How well do first-principles methods describe delta-LiAlO2?

Density. Calculations give 3.53 g/cm³ with r²SCAN, 3.394 g/cm³ with GGA-PBE, 3.498 g/cm³ with GGA-PBEsol, 3.56 g/cm³ with r2SCANh, 3.61 g/cm³ with r2SCAN0 and 3.54 g/cm³ with HSE. Experiment gives 3.51 g/cm³ (δ).

Lattice constant a. Calculations give 3.861 Å with HSE, 3.877 Å with GGA-PBEsol, 3.91 Å with GGA-PBE and 3.862 Å with r²SCAN. Measurements give 3.887 Å (δ) and 3.887 Å (powder, diffraction).

Lattice constant c. Calculations give 8.314 Å with HSE, 8.44 Å with GGA-PBE, 8.32 Å with GGA-PBEsol and 8.284 Å with r²SCAN. In the lab it is 8.3 Å (δ) and 8.3 Å (powder, diffraction).